According to DFT (PBEsol), Mg2PbGeP4 in I-4 has a hole effective mass (harmonic mean over directions) of 0.347 mₑ. Experimentally, GaP (F-43m) has a band gap of 2.26 eV (300 K). According to DFT-LDA, gallium(III) phosphide has a computed band gap E$_g$ of 1.44 eV. At the r2SCAN meta-GGA level, trigonal Cd$_2$Se$_3$Zn in P3m1 (-1% [0001] uniaxial strain) shows a min. optical phonon freq. at Γ (imag. as negative) of 22.70 cm⁻¹. According to PET-OMAD-S (machine-learned potential), hexagonal Al$_2$LaPt$_3$ in P6/mmm ([0001], [11-20] shear strain component = +2.25%) has a ΔE vs. the undeformed cell of 1.753 meV atom⁻¹ and a shear component of the stress tensor of 1.372 GPa. At the r2SCAN meta-GGA level, rhombohedral CdPb$_2$SnTe$_4$ in R-3m shows an a-axis lattice constant of 4.514 Å, a c-axis lattice parameter of 44.16 Å, a mass per unit volume of 7.391 g/cm^3 and a mean nearest-neighbor separation of 3.159 Å. At the HSE06 hybrid DFT level, hexagonal CaCuSb in P6$_3$/mmc (remark: doubtful) shows a computed smallest direct gap of 1.291 eV. According to HSE06 hybrid DFT, trigonal MgS$_2$Zn in P3m1 (+3% [1-100] uniaxial strain) has a computed band gap E$_g$ of 3.52 eV. According to MACE-MPA-0 (machine-learned potential), orthorhombic GeSc$_3$Se$_2$ in Immm (uniaxial strain ∥ [100]: +3%, transverse dimensions constant) (remark: without LO-TO splitting) has a highest-frequency Γ mode without LO–TO splitting of 228 cm⁻¹. At the HSE06 hybrid DFT level, Zn2CdHgS3Se in Pm (+2.4% biaxial strain in the (001) plane, other dimensions held) shows a min. optical phonon freq. at Γ (imag. as negative) of 35.76 cm⁻¹. At the r²SCAN+D3(BJ)-ATM level, monoclinic HfMgO$_4$Zn in Cm shows a static dielectric constant κ of 15.9. According to r2SCAN meta-GGA, cubic Cu$_4$InSn in F-43m has an incompressibility of 111 GPa. At the DFT (PBEsol) level, cubic FeLuO$_6$Sr$_2$ in Fm-3m (remark: not the ground state) shows a V/N of 12.4 Å^3/atom. According to rVV10, In3P2Sb in Cm has a computed band gap E$_g$ of 0.00 eV. According to PET-OMat-S (machine-learned potential), tetragonal MgPt$_2$SrTi in I-4m2 has a min. optical phonon freq. at Γ (imag. as negative) of 94.35 cm⁻¹. According to mBEEF, tetragonal AlCuNi$_2$ in I4/mmm (-1% (001) biaxial strain) has a V/N of 11.0 Å^3/atom. According to HSE06 hybrid DFT, orthorhombic F$_4$FeLi in Cmmm (+0.8% [100] uniaxial strain) has an a-axis lattice constant of 6.447 Å, a lattice constant b of 6.777 Å, a c-axis lattice parameter of 3.058 Å, a mass per unit volume of 3.450 g/cm^3, a mean nearest-neighbor separation of 1.940 Å and a shortest Fe–X distance (X in the first shell) of 1.880 Å. At the vdW-DF2 level, tetragonal PdSb$_3$Ta$_2$ in P-4m2 shows a mean density of states in a window of roughly ±0.4 eV centred on E$_F$ of 0.642 states/eV per atom. According to r2SCAN meta-GGA, CaMo2O5 in P21/m (+3% biaxial strain in the (100) plane) (remark: without LO-TO splitting) has a highest-frequency Γ mode without LO–TO splitting of 836 cm⁻¹. According to LMBJ, tetragonal BeCdGe$_2$P$_4$ in I-4 has a m$_e$* of 0.32 mₑ. According to DFT (PBEsol), tetragonal AgAlS$_4$Sn in I-4 (+1.6% (001) biaxial strain) has a min. optical phonon freq. at Γ (imag. as negative) of 57.24 cm⁻¹, a mean electronic dielectric constant ε$_∞$ of 6.799, a long-wavelength index of refraction (isotropic average) of 2.607 and a birefringence (n$_e$ − n$_o$) of -0.072. At the r2SCAN meta-GGA level, monoclinic Br$_4$KNaTl$_2$ in P2/m (remark: without LO-TO splitting) shows a highest-frequency Γ mode without LO–TO splitting of 143 cm⁻¹. At the DFT (PBEsol) level, monoclinic HfK$_2$Se$_4$Sn in P2/m shows a min. optical phonon freq. at Γ (imag. as negative) of 55.52 cm⁻¹. At the HSE06 hybrid DFT level, cubic LuPd$_2$Sn in Fm-3m ([001], [110] shear strain component = +0.75%) shows a min. optical phonon freq. at Γ (imag. as negative) of 66.45 cm⁻¹. According to SOGGA11, tetragonal BCCo$_2$In$_2$Ni$_4$ in I4/mmm (same cell size and shape as Ir$_2$Ni$_4$In$_2$BC) has a magnetic moment per atom of 0.19 Bohr magnetons per atom.